Computed values

Crystal	Symmetry	System	Method	Remark	Result	experimental value
CuCrO2	P63/mmc	spins up-down-up-down	GGA-PBEsol	-	nearest-neighbor distance averaged over all atoms 1.870 angstrom	-
ScGe<sub>2</sub>	Cmcm, No. 63	-	r²SCAN	-	atomic volume 18 A^3/atom	-
TiCrP	P-62m	-	TM	-	D(E) averaged from about 0.2 eV below to about 0.2 eV above E<sub>F</sub> 0.548 states/eV per atom	-
HgAlNO	Pmma, No. 51	-	r²SCAN	-	formation energy -1.2 eV per atom	-
SiSb<sub>4</sub>Te<sub>7</sub>	P-3m1, No. 164	-	PBEsol0	doubtful	calculated band-gap energy 1.0 eV	-
CrB-type NbB	Cmcm, No. 63	(010) biaxial strain, ε = +3%	GGA-PBEsol	-	atomic volume 12 A^3/atom	unstrained NbB (Cmcm): volume 11.39 Å³/atom (diffraction)
C2H7N3O2	P-1	at 1 GPa	rVV10	-	atomic volume 8 A^3/atom	C2H7N3O2 (P-1) at ambient pressure: volume 7.98 Å³/atom (293 K, diffraction)
orthorhombic URe<sub>2</sub>	-	-	GGA-PBEsol	-	atomic volume 18 A^3/atom	volume 18.12 Å³/atom (diffraction)
SrHg2P2	P-3m1	-	GGA-PBEsol	-	D(E) averaged from about 0.2 eV below to about 0.2 eV above E<sub>F</sub> 0.055 states/eV per atom; Hill shear modulus 23.62 GPa; aggregate Young's modulus Y (VRH) 62.59 GPa; elastic stiffness coefficient c<sub>11</sub> 125.5 GPa; elastic stiffness coefficient c<sub>12</sub> 43.04 GPa; elastic stiffness coefficient c<sub>13</sub> 32.00 GPa	-
HNiTe<sub>2</sub>	Pmn2<sub>1</sub>, No. 31	-	LDA	-	D(E) averaged from about 0.2 eV below to about 0.2 eV above E<sub>F</sub> 0.349 states/eV per atom	-
NaSbS<sub>2</sub>	C2/m, No. 12	-	SevenNet-0 (machine-learned potential)	-	formation energy -0.7 eV per atom	-
La<sub>2</sub>PbTiO<sub>6</sub>	R3, No. 146	-	GGA-PBEsol	-	electron effective mass 3.99 m0	-
Ni<sub>2</sub>Ag<sub>2</sub>Sn<sub>3</sub>	Amm2, No. 38	-	PET-OMat-S (machine-learned potential)	-	lowest zone-centre optic mode frequency (negative when imaginary) 33.61 cm^-1	-
BaCeCo<sub>2</sub>O<sub>6</sub>	P4/mmm, No. 123	-	r²SCAN	doubtful	magnetic moment per atom 0.3 μB/atom	-
Ba5Hg	C2/m	-	PET-OMat-S (machine-learned potential)	-	atomic volume 55 A^3/atom	-
MnFe<sub>2</sub>B<sub>4</sub>	Immm, No. 71	-	SCAN+rVV10	doubtful: it includes the strain energy of another functional's geometry	formation energy -0.3 eV per atom	-
Zr<sub>6</sub>NO	R-3, No. 148	-	r²SCAN	-	D(E) averaged from about 0.2 eV below to about 0.2 eV above E<sub>F</sub> 0.595 states/eV per atom; Hill shear modulus 67.07 GPa; aggregate Young's modulus Y (VRH) 173.3 GPa; elastic stiffness coefficient c<sub>11</sub> 223.2 GPa; elastic stiffness coefficient c<sub>12</sub> 104.7 GPa; elastic stiffness coefficient c<sub>13</sub> 92.66 GPa	-
Fe<sub>6</sub>AlSn	P4/mmm, No. 123	-	GGA-PBEsol	-	D(E) averaged from about 0.2 eV below to about 0.2 eV above E<sub>F</sub> 0.824 states/eV per atom; spin polarization near E<sub>F</sub> -37.47 %; largest on-site spin moment 2.552 Bohr magnetons; magnetocrystalline anisotropy K per atom (K > 0 for an easy axis) -0.016 meV atom⁻¹; magneto-crystalline anisotropy energy (MAE) per volume (positive values favour an easy axis) -0.214 MJ/m³; atomic orbital magnetic moment (most magnetic element) 0.054 Bohr magnetons	-
SrAgCl<sub>6</sub>	R-3m, No. 166	-	r²SCAN	-	D(E) averaged from about 0.2 eV below to about 0.2 eV above E<sub>F</sub> 0.265 states/eV per atom	-
BaZrS<sub>4</sub>	C2/c, No. 15	-	AM05	doubtful: it includes the strain energy of another functional's geometry	formation energy -1.4 eV per atom	-
Cr<sub>2</sub>MoVN<sub>4</sub>	P-6m2, No. 187	(0001) biaxial strain, ε = -2.25%	r2SCAN+rVV10	-	calculated band-gap energy 0.0 eV	-
TeS<sub>2</sub>	P4<sub>1</sub>2<sub>1</sub>2, No. 92	-	SCAN	-	calculated minimum direct band gap 1.401 eV	-
GaBr<sub>2</sub>I	P6<sub>3</sub>/mmc, No. 194	-	HSE	-	formation energy -0.4 eV per atom	-
N	C222<sub>1</sub>, No. 20	at 1 GPa	MS1	-	strong-absorption edge at α = 10 × 10⁴ cm⁻¹ 8.643 eV; reflectance R at λ = 589 nm 3.182 %; n at 589 nm 1.434; extinction coefficient at 589 nm 0.000; n at 193 nm 1.578; extinction coefficient at 193 nm 0.000	N2 (solid) at ambient pressure: refractive index 1.22 (4 K)